Computed values

We ran HSE06 on triclinic Mg2Ga2Sn3 (P-1, #2) and found that its mean atomic volume is 24.0 Å³/atom.

We ran MEAM (force field) on MnFe3Co3 (Fmm2) and found that its mean atomic volume is 11.5 Å³/atom.

When triclinic Li2HgSiSSe3 (P1, #1) (ordered, space group P1, 67% unlike pairs) is calculated with HSE06, the mean atomic volume is 23.5 Å³/atom.

When tetragonal Y2Pt4ZnGa3 (P-4m2, #115) (-3.6% axial strain in the [110] direction) is calculated with PBEsol, the mean atomic volume is 17.6 Å³/atom.

We ran PBEsol on tetragonal SrMoPO2 (P4/mmm, #123) (external pressure of 16 GPa) and found that its mean atomic volume is 14.0 Å³/atom.

We ran PBEsol on orthorhombic HfTi2VO8 (C222, #21) (biaxial ε∥ = +0.8%, (100) plane) and found that its mean atomic volume is 11.9 Å³/atom.

We ran r2SCAN on monoclinic Zr2TiMoSi4 (Pm, #6) and found that its mean atomic volume is 16.0 Å³/atom.

In the lab, HgS (F-43m) shows a volume of 25.05 Å³/atom (diffraction). When hexagonal HgS (P6_3/mmc, #194) is calculated with PBEsol, the mean atomic volume is 25.0 Å³/atom.

We ran OFR2 on InAl3As2P2 (P3m1) (-0.5% uniaxial strain along [11-20]) and found that its mean atomic volume is 22.7 Å³/atom.

In experiments on ZnS (8-layer polytype, P63mc), the volume is 19.71 Å³/atom (diffraction). We ran PBEsol on trigonal ZnS (P3m1, #156) and found that its mean atomic volume is 19.2 Å³/atom.

We ran PBEsol on tetragonal CaIr2Al7 (I4/mmm, #139) and found that its mean atomic volume is 17.7 Å³/atom.

We ran r2SCAN on orthorhombic Ba3SrGe2O8 (Amm2, #38) and found that its mean atomic volume is 14.4 Å³/atom.

We ran r2SCAN+SOC on tetragonal InGa2 (I4/mmm, #139) (remark: doubtful: the k-mesh, or the interpolation on it, may be too coarse) and found that its mean atomic volume is 20.9 Å³/atom.

We ran rev-vdW-DF2 on trigonal ZrTiWTe6 (P312, #149) and found that its mean atomic volume is 26.9 Å³/atom.

When orthorhombic BaCaCd4As4 (Cmmm, #65) is calculated with SevenNet-0 (machine-learned potential), the mean atomic volume is 26.2 Å³/atom.

We ran r2SCAN on tetragonal MgZnSiAl2 (I4mm, #107) (+2% axial strain in the [110] direction) and found that its mean atomic volume is 17.7 Å³/atom.